We ran PET-OMat-S (machine-learned potential) on HgSnN2 [I-42d] and found that its cell volume per atom is 16.7 Å^3/atom.
We ran DFT (PBEsol) on CaRu2S4O2 [C2] and found that its mass density is 4.581 g/cm^3, its mean distance to the closest neighbouring atom is 2.148 Å, its a is 5.978 Å, its unit-cell edge length b is 10.01 Å, its unit-cell edge length c is 4.888 Å and its angle between the a and c axes of the conventional cell is 93.83 °.
We ran rVV10 on PtSSe [P3m1] (at 6 GPa) and found that its cell volume per atom is 18.5 Å^3/atom.
When LaCoGa3 [I4mm] is calculated with DFT (PBEsol), the basal-plane ρλ is 9.648 10⁻¹⁶ Ω m², the ρλ product along [001] is 18.92 10⁻¹⁶ Ω m², the polycrystalline Poisson's ratio ν (Hill average) is 0.331, the polycrystalline longitudinal sound velocity is 4.341 km/s, the isotropic aggregate VS is 2.181 km/s and the Debye temperature ΘD from the average sound velocity is 276.5 K.
When PtPdAgSi [P4mm] is calculated with DFT (PBEsol), the single-crystal elastic constant C13 is 135.8 GPa, the single-crystal elastic constant C33 is 217.2 GPa, the single-crystal elastic constant C44 is 56.02 GPa, the direction-averaged Drude plasma frequency is 5.860 eV, the ωp (basal plane) is 5.845 eV and the Drude ħω_p (c-axis component) is 5.891 eV.
When Mg2Hf2AsP3 [Pm] is calculated with DFT (PBEsol), the cell volume per atom is 18.7 Å^3/atom.
When Cs3NbSeTe3 [R3m] is calculated with PET-OMat-S (machine-learned potential), the minimum optical phonon frequency ω_min at the Γ point (imaginary modes negative) is 24.14 cm⁻¹.
We ran MACE-MPA-0+D3(BJ) (machine-learned potential) on CsCoO2 [P4/nmm] (remark: not the ground state) and found that its isotropic shear modulus μ (Hill approximation) is 15.24 GPa, its E_Hill is 41.78 GPa, its single-crystal elastic constant C11 is 84.52 GPa, its single-crystal elastic constant C12 is 82.28 GPa, its single-crystal elastic constant C13 is 30.89 GPa and its single-crystal elastic constant C33 is 61.37 GPa.
When Cd3HgSn4S4 [Cm] (-1% uniaxial strain along [001]) is calculated with DFT (PBEsol), the minimum optical phonon frequency ω_min at the Γ point (imaginary modes negative) is 26.78 cm⁻¹.
We ran DFT (r2SCAN) on CdLaZnIn2 [I4mm] and found that its bulk resistivity at room temperature is 22.6 μΩ·cm.
We ran DFT (PBEsol) on Al2BAs2Sb [Imm2] and found that its polycrystalline longitudinal sound velocity is 5.715 km/s, its isotropic aggregate VS is 3.300 km/s and its Debye temperature ΘD from the average sound velocity is 394.2 K.
We ran PET-MAD-S 1.6 (machine-learned potential) on MgBe4SSe4 [I-4m2] and found that its B0 is 72 GPa.
When Lu3ScHf2C4 [C2] is calculated with PET-MAD-S 1.6 (machine-learned potential), the B0 is 114 GPa.
We ran DFT (PBEsol) on face-centered cubic palladium (-1.6% uniaxial strain along [111]) and found that its near-Fermi-level density of states (DOS, window half-width ≈ 0.2 eV) is 2.158 states/eV per atom, its mean Fermi speed is 3.023 10⁵ m/s, its direction-averaged Drude plasma frequency is 7.579 eV, its ωp (basal plane) is 7.402 eV, its Drude ħω_p (c-axis component) is 7.923 eV and its direction-averaged ρλ is 3.966 10⁻¹⁶ Ω m². Measurements on unstrained Pd (Fm-3m) find a plasma energy of 5.67 eV (from infrared Drude fit, optical) and a plasma energy of 5.46 eV (Drude fit by eye to infrared optical constants).
When CaPt3Al2 [P6/mmm] is calculated with rMS-RPBEl, the heat of formation is -1.06 eV atom⁻¹.
When Pb2SiGe3 [Cm] (at 4 GPa) is calculated with DFT (PBEsol) (remark: without LO-TO splitting), the highest-frequency Γ mode without LO–TO splitting is 394 cm⁻¹.
We ran r2SCAN+D3(BJ) on NaSnAs [P63mc] and found that its mass density is 4.520 g/cm^3, its mean distance to the closest neighbouring atom is 2.794 Å, its a is 4.009 Å, its unit-cell edge length c is 11.44 Å and its average of the 3 shortest interatomic distances from the As site is 2.691 Å. As measured, NaSnAs (P63mc) has a = 4.015, c = 11.766 Å (single crystal, 300 K, single-crystal X-ray diffraction).
When InAl3P2Sb2 [C2] is calculated with r2SCAN+SOC, the average electron effective mass is 0.36 m_e.
When wurtzite beryllium telluride (at 1 GPa) is calculated with DFT (PBEsol), the calculated energy band gap is 2.07 eV. Experiment gives BeTe (F-43m) at ambient pressure a band gap of 2.8 eV.
When Li2ThSnSe4 [P2/m] is calculated with DFT (PBEsol), the Debye temperature ΘD from the average sound velocity is 215.5 K.
When ruthenium diselenide (RuSe2) [P42/mnm] is calculated with hybrid DFT (HSE06), the cell volume per atom is 19.8 Å^3/atom. When RuSe2 (Pa-3) is measured, the volume is 17.41 Å³/atom (diffraction).
We ran LAK on VIrGa [P-62m] (remark: doubtful: it includes the strain energy of another functional's geometry) and found that its heat of formation is -0.57 eV atom⁻¹.
We ran SOGGA on GeSi10C [P3m1] (-2% biaxial strain in the (0001) plane) (remark: without LO-TO splitting) and found that its highest-frequency Γ mode without LO–TO splitting is 717 cm⁻¹.
When CaZnSi3 [I4mm] is calculated with DFT (r2SCAN), the cell volume per atom is 18.3 Å^3/atom.